Computed values

Formula  Space group  Case  Functional  Remark  Bulk modulus [GPa]  experiment
Sr4Rh2Au2CN  I4/mmm, no. 139  -  DFT-PBEsol  -  73  -
ZrPd3  Pm-3m, no. 221  -  DFT-PBEsol  -  197  -
La6YSe8  Fm-3m, no. 225  -  DFT (r2SCAN)  -  63  -
Sr4MgZn3Ge4  C2/c, no. 15  -  DFT-PBEsol  -  47  -
Sc2In3AlN6  P3m1, no. 156  -  DFT (r2SCAN)  -  206  -
AuRhO2  P63/mmc  -  DFT (r2SCAN)  -  189  -
HgCd2S2Se  P3m1  -  MACE-MPA-0 (machine-learned potential)  -  46  -
Mg3SeTe2  I-4m2, no. 119  -  DFT-PBEsol  -  40  -
Sr4As2ClBr  Imma, no. 74  -  PET-MAD-S 1.6+D3(BJ) (machine-learned potential)  -  35  -
Ba2GaO4  I4/mmm, no. 139  -  DFT-PBEsol  -  98  -
InGa3P2As2  R3m  at 8 GPa  DFT-PBEsol  -  105  -
Hf3Mo2C3N2  I4/mmm, no. 139  -  SevenNet-0 (machine-learned potential)  -  249  -
Al2TeS4  C2/m  on the lattice of In2TeS4  BEEF-vdW  -  7  -
Zr4Ni4Si3Ge  Pm  -  PET-OMat-S (machine-learned potential)  -  157  -
LuFeSi  P4/nmm, no. 129  -  PET-OMat-S (machine-learned potential)  -  99  -
L12 MnPt3  -  -  SevenNet-l3i5 (machine-learned potential)  -  218  -
TiMn2Ga  Fm-3m, no. 225  -  DFT (r2SCAN)  doubtful  88  -
Na3NbS2Se2  Cmm2, no. 35  -  DFT-PBEsol  -  8  -
KNa2YCl6  R3, no. 146  -  MACE-MPA-0 (machine-learned potential)  -  16  -
Cu8Ga  I4/mmm, no. 139  -  GFN1-xTB (tight binding)  -  60  -
BaYSe2Cl  P4/mmm, no. 123  -  hybrid DFT (HSE06)  -  48  -
Rb2PdSSe  Cm, no. 8  -  PET-MAD-S 1.6 (machine-learned potential)  -  33  -
Y3ScGa4O12  Pm  on the lattice of Y3ScAl4O12  MACE-MPA-0 (machine-learned potential)  -  261  -
Cu2HgSiSeTe3  Cm, no. 8  -  SevenNet-0 (machine-learned potential)  -  48  -
BaCu2Si  R3m  -  MACE-MPA-0 (machine-learned potential)  -  47  -
Cu2ZnTiS4  I-4, no. 82  -  DFT (r2SCAN)  -  84  -
Lu5Se4P  I4/mmm, no. 139  -  SevenNet-l3i5 (machine-learned potential)  -  84  -
Zr2NiPd  Pmc21, no. 26  -  MACE-MPA-0 (machine-learned potential)  -  121  -
Au  Fm-3m  -  DFT (r2SCAN)  -  155  bulk modulus = 173.5 GPa (single crystal, from literature single-crystal elastic constants)
LaRuFeSi2  I-4m2, no. 119  -  DFT (r2SCAN)  -  119  -
BaCa3Se4  Cmmm, no. 65  lattice parameters set to BaCa3S4 values  hybrid DFT (HSE06)  -  75  -
Na2TiN2  P-3m1, no. 164  -  DFT-PBEsol  -  45  -